First-principles data

Compound	Symmetry	Case	Theory	Remark	Result	lab value
Ge(SeO3)2	P21/c	(011)-oriented surface, top layer O, then Se and O	DFT-r2SCAN	-	change in distance of the outermost O atoms from the slab midplane on relaxation -1.67 angstrom	-
Cd2OSe	I-42d	O-site vacancy (V_O)	DFT-HSE06	further charges may be stable	(+2/+1) double donor level above the valence band 0.80 eV; (+2/+1) double donor level below the conduction band 0.03 eV; (+1/0) donor level above the valence band 0.84 eV; (+1/0) donor level below the conduction band 0.00 eV	-
SrHfO3	Pnma	Ce on Sr's site	DFT-HSE06	further charges may be stable	zero-phonon line for electron capture in charge state +2 4.08 eV; Franck–Condon shift for electron capture at charge +2 1.23 eV; mean phonon energy E_ph for capture of an electron by the +2 charge state 61 meV; lower limit on the Huang–Rhys factor for electron capture by a center of charge +2 20.1; classical CC-diagram barrier to nonradiative electron trapping by a defect of charge +2 1.65 eV; PL band maximum ħω_max for radiative capture of a CBM electron in charge state +2 2.85 eV	-
CdAlSbTe	R3m	N on Te's site, in the growth that favours it most	r2SCAN+rVV10 with HSE06 band edges	-	ΔE_f(q = 0) with the Fermi energy at the VBM 3.99 eV; ΔE_f(q = -1) with the Fermi energy at the VBM 4.04 eV	-
NH4BPO4F	P213	neutral H vacancy, site 4a at 0.2 0.2 0.2, H-rich	DFT-r2SCAN	-	E_f 2.98 eV	-
B20 CoSi	-	dilute limit of Y doping	DFT-r2SCAN	it replaces Si; with a chemical potential of -0.96 eV for the replaced atom	solution energy E_sol (elemental solute reference) 2.52 eV	-
barium vanadium oxide Ba2V3O9	P21	-	r2SCAN+U	-	volume per atom 14.9 Å3/atom	volume = 14.70 Å³/atom (diffraction)
Sr3PdIrO6	C2/c	(010) surface, ending in Sr2O2 over Sr	DFT-r2SCAN	-	γ_surf 1.05 J/m²	-
Cu2BeGeS4	I-42m	(101)-oriented surface, top layer a half layer of Be, then S, from the bulk band edges	DFT-HSE06	-	valence band maximum below the vacuum level 6.20 eV	-
Ba3Te2O9	P63/mmc	interstitial H (H_i)	r2SCAN with HSE06 band edges	-	0–0 transition energy for hole capture starting from charge state -1 2.98 eV; relaxation energy for hole capture in charge state -1 1.01 eV; average vibrational quantum for hole capture by a center of charge -1 55 meV; lower limit of the Huang-Rhys parameter for hole capture at q = -1 18.3; classical barrier height E_b for nonradiative h⁺ capture at q = -1 0.96 eV; luminescence band maximum for radiative capture of a hole by the defect with charge -1 1.97 eV	-
ThNI	P4/nmm	(001)-oriented surface, top layer I, then Th	r2SCAN+rVV10	-	γ_surf 0.15 J/m²	-
anti-CdCl2-type Cs2O	R-3m	Ca atom occupying a Cs lattice site (Ca_Cs), Δμ at the growth limit of lowest defect ΔH_f	r2SCAN+rVV10 with HSE06 band edges	-	defect formation energy at mid-gap 0.48 eV	-
barium zinc platinum oxide Ba3ZnPtO6	R-3c	Ba-site vacancy (V_Ba), Δμ at the growth limit of lowest defect ΔH_f	r2SCAN with HSE06 band edges	further charges may be stable	defect formation energy at mid-gap -0.07 eV	-
zinc beryllium selenide ZnBeSe2	Pna21	(110)-oriented surface, top layer ZnSe, then ZnSe and, on the other side, top layer Zn, then Se	DFT-r2SCAN	-	average surface formation energy 0.44 J/m²; mean tensile surface stress averaged over in-plane directions 0.2 N/m	-
ordered Ga0.2Al0.8Sb	Imm2	interstitial Sb (Sb_i)	r2SCAN+rVV10 with HSE06 band edges	-	PL FWHM (300 K, electron capture, initial charge 0) 0.20 eV	-
ordered Ge0.5Si0.5O2	I-4	(112)-oriented surface, top layer O, then GeSi, from the bulk band edges	DFT-r2SCAN	-	valence band maximum below the vacuum level 8.93 eV	-
Ag2CdGeS4	Pmn21	Ge on Cd's site	r2SCAN with HSE06 band edges	further charges may be stable	(+2/0) transition level above the valence band 0.58 eV; (+2/0) transition level below the conduction band 1.18 eV	-
zirconium nitride Zr4N5	C2/m	(31-2)-oriented surface, top layer N, then Zr4N3	DFT-r2SCAN	-	γ_surf 1.36 J/m²	-
CdGa4As4Se	R3m	Cd-site vacancy (V_Cd)	r2SCAN with HSE06 band edges	further charges may be stable	unpaired-electron count n_unp at a net charge of -1 1; unpaired-electron count n_unp at a net charge of -2 0.00	-
Zr-Pd-Zn compound Zr8Pd3Zn	P4/mmm	(100)-oriented surface, top layer a half layer of Zr4Pd2, then Zr4PdZn	DFT-r2SCAN	-	direction-averaged surface stress (tensile positive) 2.3 N/m	-
tetragonal LaVO4	I41/amd	Mo atom occupying a vanadium lattice site (Mo_V)	r2SCAN with HSE06 band edges	further charges may be stable	emission bandwidth at 300 K for hole capture by a center of charge 0 0.76 eV	-
SbS2	C2/m	(001) surface, ending in S over Sb, from the bulk band edges	r2SCAN+rVV10	-	valence band maximum below the vacuum level 5.22 eV	-
BaMo4O8(PO4)2	I-42m	F atom occupying an O lattice site (F_O), 8i, frac. coords. 0.14 0.14 0.22, growth conditions minimizing the defect's E_form	r2SCAN with HSE06 band edges	further charges may be stable	ΔE_f(q = +1) with the Fermi energy at the VBM -0.28 eV; ΔE_f(q = 0) with the Fermi energy at the VBM 0.97 eV	-
ordered W0.5Mo0.5S2	Amm2	Ni atom occupying a W lattice site (Ni_W)	r2SCAN+rVV10 with HSE06 band edges	-	zero-phonon line for electron capture in charge state 0 0.96 eV; Franck–Condon shift for electron capture at charge 0 0.04 eV; PL band maximum ħω_max for radiative capture of a CBM electron in charge state 0 0.92 eV; PL FWHM (300 K, electron capture, initial charge 0) 0.11 eV	-
ordered GeSe0.75S0.25	Pmn21	(010)-oriented surface, top layer Ge2SeS, then Ge2Se2	DFT-r2SCAN	-	change in distance of the outermost Se atoms from the slab midplane on relaxation -0.24 angstrom; change in distance of the outermost S atoms from the slab midplane on relaxation -0.45 angstrom	-
MnCo2Ga4	P4/mmm	dilute Fe solute	DFT-r2SCAN	it replaces Co	heat of solution ΔH_sol at the solubility limit 0.24 eV; volume change 2.2 Å³ per solute atom; μ_solute 2.4 μB	-
tetragonal BiOCl	P4/nmm	interstitial O	r2SCAN+rVV10 with HSE06 band edges	-	unpaired-electron count n_unp at a net charge of +2 0.00; unpaired-electron count n_unp at a net charge of +1 1; unpaired-electron count n_unp at a net charge of 0 0.00; unpaired-electron count n_unp at a net charge of -2 0.00	-
ordered In0.75Ga0.25P	P-43m	P on the Ga site (P_Ga)	r2SCAN with HSE06 band edges	-	emission bandwidth at 300 K for hole capture by a center of charge +1 0.26 eV	-
barium strontium copper fluoride Ba2SrCu3F14	C2/c	neutral Sr-site vacancy (V_Sr), under strontium-rich conditions	DFT-r2SCAN	-	energy of formation with atoms fixed at their unrelaxed positions 12.91 eV	-
Sc0.5Ta0.5CoGe	Pnma	randomly mixed alloy	DFT-r2SCAN	-	mean abs. μ_spin in Co spheres 0.87 μB	-
ordered ZnSe0.5S0.5	P3m1	Se-site vacancy (V_Se)	r2SCAN with HSE06 band edges	-	(+2/0) transition level above the valence band 1.11 eV; (+2/0) transition level below the conduction band 1.54 eV; (0/−2) transition level above the valence band 2.48 eV; (0/−2) transition level below the conduction band 0.18 eV	-
CoSbS	P213	(110)-oriented surface, top layer a half layer of S, then Co	DFT-r2SCAN	-	direction-averaged surface stress (tensile positive) 0.8 N/m	-